{"compound": "TiO2-II", "space_group": "No. 60", "system": "(001) plane strained biaxially by -1.5%, remaining dimensions unchanged", "method": "r2SCAN meta-GGA", "remark": "without LO-TO splitting", "highest optical phonon frequency at Γ [cm-1]": 853, "measured": "unstrained TiO2 (rutile, P42/mnm): highest zone-centre phonon = 826 cm⁻¹ (Raman)"}
{"compound": "Mg3HgS4", "space_group": "No. 65", "system": "[100]–[010] shear strain: +1.8%", "method": "HSE06 hybrid DFT", "computed bandgap energy [eV]": 1.15}
{"compound": "Ag3Tl2BiO6", "space_group": "No. 12", "method": "DFT (PBEsol)", "heat of formation [eV per atom]": -0.59}
{"compound": "LaYPt2B2N2", "space_group": "P4mm", "method": "revTPSS", "average DOS within approximately ±0.2 eV of the Fermi level [states/eV per atom]": 0.275}